Mg-Pd-Al compound Mg$_2$Pd$_2$Al (Immm), +0.5% uniaxial strain along [001]
functional: r²SCAN
volume: 17 Å³/atom

Sc$_2$O$_2$Se (P$\bar{3}$m1)
functional: vdW-DF3-opt2
hole mass (harmonic mean over directions): 0.471 m_e
shear modulus (Hill average): 73.89 GPa
Young's modulus (Hill average): 187.3 GPa
elastic constant C11: 220.2 GPa
elastic constant C12: 93.57 GPa

barium zinc lanthanum oxide BaZnLa$_2$O$_5$ (Immm)
functional: r²SCAN
density: 6.592 g/cm³
mean distance to the nearest neighbour: 2.319 Å
lattice constant a: 3.833 Å
lattice constant b: 6.080 Å
lattice constant c: 12.12 Å
mean distance from the Zn site to its 2 nearest neighbours: 1.916 Å

CsAlSe3 (Cc)
functional: r²SCAN
hole mass (harmonic mean over directions): 1.539 m_e

cesium rubidium potassium fluoride Cs$_2$RbKF$_4$ (P2/m)
functional: HSE12s
remark: doubtful
hole mass (harmonic mean over directions): 2.429 m_e

Cu$_2$AuAsSe$_4$ (I$\bar{4}$2m)
functional: PBEsol
density of states within about 0.4 eV of the Fermi level: 0.379 states/eV per atom
shear modulus (Hill average): 19.72 GPa
Young's modulus (Hill average): 54.11 GPa
elastic constant C11: 89.31 GPa
elastic constant C12: 65.94 GPa
elastic constant C13: 61.07 GPa

Zr-Cu-In compound Zr$_6$CuIn (Pm$\bar{3}$)
functional: PET-MAD-S 1.6 (machine-learned potential)
volume: 21 Å³/atom

B3 ZnO, +1.6% biaxial strain in the (110) plane
functional: r2SCAN0
calculated band gap: 3.3 eV
observed: unstrained ZnO (zinc blende, F-43m): band gap 3.27 eV

Ta3AlB8 (P6/mmm)
functional: PET-OMAD-S (machine-learned potential)
shear modulus (Hill average): 132.1 GPa
Young's modulus (Hill average): 333.9 GPa
elastic constant C11: 522.5 GPa
elastic constant C12: 74.29 GPa
elastic constant C13: 145.9 GPa
elastic constant C33: 353.4 GPa

ordered Mg$_{0.5}$Cd$_{0.5}$Te (P$\bar{4}$m2), at 0.5 GPa
functional: TASK
calculated band gap: 3.0 eV

B$_4$PAsSb$_2$ (Pmm2)
functional: B3PW91
calculated band gap: 1.4 eV

calcium manganese oxide Ca$_2$MnO$_3$ (P$\bar{3}$m1)
functional: HSE06
mean electron effective mass: 0.60 m_e

ordered PbS$_{0.75}$Se$_{0.25}$ (C2/m)
functional: r²SCAN
remark: doubtful
mean electron effective mass: 0.17 m_e

L12 Ti$_3$Al
functional: PBEsol+DMFT
largest lasting moment of a d shell in the paramagnet: 0.223 μB
largest instantaneous moment of a d shell: 1.679 μB
mass enhancement of the quasiparticles: 1.265

Bi$_2$O$_2$Se (I4/mmm), at 10 GPa
functional: PBEsol
change in volume: -8.819 %

Ca$_2$CdTe$_2$S (Immm)
functional: HSE06
calculated band gap: 1.5 eV

In$_3$GaAlAs$_2$Sb$_3$ (Cm)
functional: r²SCAN
highest zone-centre vibration of the computed cell: 311.4 cm⁻¹
energy of mixing from Ga4AlAs2Sb3 and In4AlAs2Sb3 in the Cm structure: 2.567 meV/atom

BaSrPt2Ga2 (P-3m1)
functional: PBEsol
resistivity times mean free path, ρλ (in the basal plane): 13.24 10⁻¹⁶ Ω m²
resistivity times mean free path, ρλ (along c): 38.57 10⁻¹⁶ Ω m²
Poisson's ratio (Hill average): 0.379
longitudinal speed of sound in a polycrystal: 3.229 km/s
transverse speed of sound in a polycrystal: 1.426 km/s
elastic Debye temperature: 165.3 K

ZrSn$_2$SSe$_5$ (P3m1)
functional: r2SCAN+rVV10
lowest optical phonon at the zone centre (negative if imaginary): 19.52 cm⁻¹

HgS (R3m)
functional: revTPSS
volume: 27 Å³/atom
observed: HgS (F-43m): volume 25.05 Å³/atom (diffraction)

ordered CdSe$_{0.25}$Te$_{0.75}$ (Pm)
functional: HSE06
calculated band gap: 1.3 eV

Ta-Ag compound Ta$_2$Ag (I4/mmm)
functional: LDA
density of states within about 0.2 eV of the Fermi level: 0.627 states/eV per atom
mean Fermi velocity: 5.384 10⁵ m/s

Mn-Pt-Cu compound MnPtCu$_2$ (I4/mmm)
functional: BLYP
net magnetic moment: 1.0 μB/atom

MoSi2-type Au$_2$Al
functional: HSE12
remark: without LO-TO splitting
highest zone-center phonon frequency: 195 cm-1

Sc2Co3Ga (R-3m), -1% uniaxial strain along [1-100]
functional: r2SCAN+rVV10
density of states within about 0.2 eV of the Fermi level: 1.154 states/eV per atom
energy relative to the unstrained cell: 0.866 meV/atom
uniaxial stress, positive in tension: -1.953 GPa

Zr-Zn-Ga compound ZrZnGa$_2$ (P4/mmm)
functional: OFR2
volume: 16 Å³/atom

BiSeI (P6$_3$mc)
functional: vdW-DF-cx
bulk modulus: 25 GPa

yttrium ruthenium germanide YRu$_2$Ge$_2$ (I4/mmm), on the lattice of CaRu2Ge2
functional: r²SCAN
remark: without LO-TO splitting
highest zone-center phonon frequency: 286 cm-1

Ti$_2$Hf$_2$CN$_3$ (Imm2), on the lattice of Ti2Nb2CN3
functional: HSE06
calculated band gap: 0.0 eV

cesium strontium chloride CsSrCl$_3$ (P4/mbm)
functional: PBEsol
lattice constant a: 7.757 Å
lattice constant c: 5.696 Å
density: 3.167 g/cm³
mean distance to the nearest neighbour: 2.969 Å

B3PAsSb (P3m1), -2.25% biaxial strain in the (0001) plane, other dimensions held
functional: MS-B86bl
energy relative to the unstrained cell: 16.93 meV/atom
mean in-plane stress, positive in tension: -8.568 GPa

Hg3AsClI2 (Pm, #6)
functional: LDA
calculated smallest direct gap: 0.519 eV